First-principles data

According to PW91, an atomically thin sheet of boron arsenide (BAs) (space group No. 156) (4L) has a calculated smallest direct gap of 0.544 eV. Experimentally, bulk BAs (zinc blende, F-43m) has a smallest direct gap of 4.12 eV (300 K, spectroscopic ellipsometry).
According to rSCAN, a thin (001)-oriented layer of cesium chloride (CsCl) (~11 Å thick) has a calculated smallest direct gap of 5.280 eV.
According to LDA, the (11-20) surface of HgZnSeTe (space group P3m1) (6.4 Å film) has a calculated smallest direct gap of 1.790 eV.
According to HSE06, the (11-20) surface of wurtzite AlAs (space group P63mc) (10.0 Å film) has a calculated smallest direct gap of 2.417 eV. Experimentally, bulk AlAs (F-43m) has a smallest direct gap of 3.02 eV.
According to HSE06@PBE, a SnSiO4(100) slab (space group No. 4) (9.3 Å thick) has a calculated smallest direct gap of 4.266 eV.
According to PBE+D3(BJ), HfSSe (space group No. 11) has a calculated smallest direct gap of 0.739 eV.
According to HSE06@PBE, WSeTe (space group No. 186) has a calculated smallest direct gap of 1.687 eV.
At the LDA level, orthorhombic tridymite (silica) (space group No. 20) shows a calculated smallest direct gap of 7.177 eV. In the lab, SiO2 (P42/mnm) shows an optical gap of 8.75 eV (single crystal, 290 K, optical absorption threshold).
According to PBE, antifluorite potassium hexabromoplatinate(IV) has a calculated smallest direct gap of 1.142 eV.
According to HSE06, BiRbO2 (space group No. 15) has a calculated smallest direct gap of 3.176 eV.
According to PBEsol, BiCdS2Cl (space group No. 62) has a calculated smallest direct gap of 1.895 eV.
According to r²SCAN+rVV10, a thin (001)-oriented layer of magnesium oxide (MgO) (~8 Å thick) has a calculated smallest direct gap of 4.175 eV.
According to HSE06, an atomically thin sheet of ScGe2SbSe5 (space group No. 156) (1-layer) has a calculated smallest direct gap of 1.030 eV.
At the PBE level, a Hg2PBr(11-20) slab (space group No. 160) (8.7 Å thick) shows a calculated smallest direct gap of 1.323 eV.
According to HSE06, a ScGaO3(100) slab (space group No. 12) (12.7 Å thick) has a calculated smallest direct gap of 5.139 eV.
According to HSE06@PBE, Mo2S3Se (space group No. 6) has a calculated smallest direct gap of 1.693 eV.
According to HSE06@PBE, the (10-10) surface of InGaS3 (space group R32) (7.4 Å film) has a calculated smallest direct gap of 2.430 eV. Experiment gives bulk InGaS3 (P61) a band gap of 2.73 eV (imaging spectroscopic ellipsometry).
At the HSEsol level, an AlGaNP(11-20) slab (space group No. 160) (7.1 Å thick) shows a calculated smallest direct gap of 1.762 eV.
At the rVV10 level, a SnPbS2(010) slab (space group No. 38) (10.2 Å thick) (remark: doubtful) shows a calculated smallest direct gap of 1.103 eV.
At the PBEsol level, a Hg2CdTe3(11-20) slab (space group No. 156) (4.6 Å thick) shows a calculated smallest direct gap of 1.492 eV.
At the HSE06@PBE level, the (001) surface of SnS2 (space group Fd-3m) (7.9 Å film) shows a calculated smallest direct gap of 1.933 eV. As measured, bulk SnS2 (CdI2 type, P-3m1) has a smallest direct gap of 2.88 eV (single crystal, forbidden direct transitions, optical absorption).
According to PBEsol, the (11-20) surface of w-BN (space group P63mc) (12.7 Å film) has a calculated smallest direct gap of 4.227 eV. Measurements on BN (hexagonal (layered), P63/mmc) find a smallest direct gap of 6.42 eV (film, 300 K, photocurrent excitation spectroscopy).
At the HSEsol level, a HgMgSeTe(11-20) slab (space group No. 156) (6.7 Å thick) shows a calculated smallest direct gap of 2.304 eV.
At the PBE+D3 level, an AgNaO(110) slab (space group No. 139) (19.9 Å thick) shows a calculated smallest direct gap of 1.489 eV.